Computed values

Pd3In7 intermetallic in Im-3m; PBEsol; average volume per atom: 21.0 Å3/atom
BaSn intermetallic in P63/mmc; PBEsol; E_f: -0.53 eV atom⁻¹
Fe2CoPd3 intermetallic in P2/m; EAM (force field); average volume per atom: 13.3 Å3/atom
TaNb2SiGe5 in C2; HSE06; calculated bandgap energy: 0.00 eV
cadmium tungsten niobium nitride (Cd2WNbN4) in P-6m2, P = 10 GPa; OFR2; reflectance at 589 nm: 34.40 %; refractive index n (λ = 589 nm): 3.527; k at 589 nm: 1.006; refractive index n (λ = 193 nm): 2.551; k at 193 nm: 2.555
Ni3In2 in P-3m1; PBEsol; E_f: -0.04 eV atom⁻¹
ordered Cd0.5Zn0.5Se0.25Te0.75 in Fmm2, ordered C2 structure; GW (G0W0@HSE06); calculated bandgap energy: 1.75 eV
Cu3Ag2Sn intermetallic in Amm2, under uniaxial strain of +2.4% in the [100] direction; r2SCAN; lattice parameter a: 4.065 Å; cell length b: 4.004 Å; unit-cell edge length c: 11.29 Å; theoretical density: 9.488 g/cm3; average distance from each atom to its closest neighbor: 2.643 Å; shortest Cu–neighbor distance in the first coordination shell: 2.595 Å
BaSrMgH6 in P3m1; HSE06; E_f: -0.49 eV atom⁻¹
sodium calcium lanthanum bromide (NaCaLaBr6) in P3; PET-MAD-S 1.6 (machine-learned potential); average volume per atom: 28.2 Å3/atom
Co3Ag4Cu intermetallic in P2/m; r2SCAN; reflectance at 589 nm: 63.93 %; refractive index n (λ = 589 nm): 1.945; k at 589 nm: 3.591; refractive index n (λ = 193 nm): 1.108; k at 193 nm: 1.543
indium sulfide (In6S7) in P21/m, under uniaxial strain of +1.6% in the [010] direction; r2SCAN; lattice parameter a: 9.142 Å; cell length b: 3.971 Å; unit-cell edge length c: 17.27 Å; theoretical density: 4.948 g/cm3; average distance from each atom to its closest neighbor: 2.603 Å; shortest In–neighbor distance in the first coordination shell: 2.520 Å [measured: In6S7 (P21/m): a = 9.088 Å (on the paper's own axes)]